Computed values

* monoclinic TlAsSe₂ (space group P2₁/c): MS2 average volume per atom 28 Å³ per atom; vs observed: volume 27.29 Å³/atom (293 K, diffraction)